L10 FeNi, at 8 GPa; PBEsol; min. optical phonon freq. at Γ (imag. as negative) 225.1 cm^-1
Sr<sub>2</sub>RhZn (No. 11); SevenNet-l3i5 (machine-learned potential); E<sub>f</sub> -0.33 eV per atom
Au<sub>2</sub>InSn (No. 160); RPA@r2SCAN (remark: doubtful: it includes the strain energy of another functional's geometry); E<sub>f</sub> -0.08 eV per atom
TeCl4 (I41/amd); rev-vdW-DF2; mean atomic volume 29.3 Å³ per atom [experiment: TeCl4 (C2/c): volume = 29.59 Å³/atom (173 K, diffraction)]
TaVIr10 (Imm2), +2.4% biaxial strain in the (001) plane; PET-OMat-S (machine-learned potential); mean atomic volume 15.1 Å³ per atom
SrIn<sub>2</sub>SnO<sub>6</sub> (No. 148), +0.5% biaxial strain in the (0001) plane; r2SCAN (remark: doubtful); hole conductivity effective mass (directional harmonic mean) 2.394 mₑ
GeSe<sub>2</sub> (No. 122), +0.8% biaxial strain in the (001) plane; evGW@r2SCAN; theoretical band gap 3.39 eV [experiment: unstrained GeSe2 (amorphous): optical gap = 2.18 eV (298 K, Tauc gap)]
Co3AgAl4 (Im-3m); MS-B86bl; near-Fermi-level density of states (DOS, window half-width ≈ 0.2 eV) 0.287 states/eV per atom; spin polarization ratio near the Fermi energy 14.64 %; largest single-site spin moment (m<sub>max</sub>) 0.933 Bohr magnetons
C6H4BrNO2 (P-1), at 1.5 GPa; r2SCAN+D3(BJ)-ATM (remark: doubtful); electron effective mass m* 1.24 mₑ
Na2TlPO4 (I-42m); r2SCAN; electron effective mass m* 0.67 mₑ
Mg<sub>4</sub>PdCu<sub>2</sub> (No. 166); PET-OMat-S (machine-learned potential); Voigt–Reuss–Hill shear modulus 28.89 GPa; E<sub>Hill</sub> 74.43 GPa; C<sub>11</sub> 100.7 GPa; C<sub>12</sub> 52.57 GPa; C<sub>13</sub> 32.28 GPa; C<sub>33</sub> 94.31 GPa
C<sub>7</sub>H<sub>7</sub>NO<sub>2</sub>S<sub>4</sub> (No. 14); DD-RSH-CAM; theoretical minimum vertical band gap 3.448 eV
Fe13Ge3 (Pm-3m), -1.5% uniaxial strain along [110]; r2SCAN; near-Fermi-level density of states (DOS, window half-width ≈ 0.4 eV) 0.628 states/eV per atom; spin polarization ratio near the Fermi energy -43.77 %; largest single-site spin moment (m<sub>max</sub>) 2.886 Bohr magnetons; strain energy per atom 0.040 meV per atom; axial stress under uniaxial loading (tensile positive) -0.346 GPa
Fe<sub>3</sub>PtNi<sub>4</sub> (No. 12), -4.5% biaxial strain in the (010) plane; HSE06; near-Fermi-level density of states (DOS, window half-width ≈ 0.2 eV) 0.249 states/eV per atom; spin polarization ratio near the Fermi energy -25.69 %; largest single-site spin moment (m<sub>max</sub>) 3.351 Bohr magnetons
ordered Sn<sub>0.5</sub>Si<sub>2.5</sub>N<sub>4</sub> (No. 6), +2.25% shear strain between [010] and [001]; GFN1-xTB (tight binding); theoretical band gap 1.63 eV
PoBiBr (No. 156), +1% uniaxial strain along [11-20]; PBE0; theoretical band gap 1.70 eV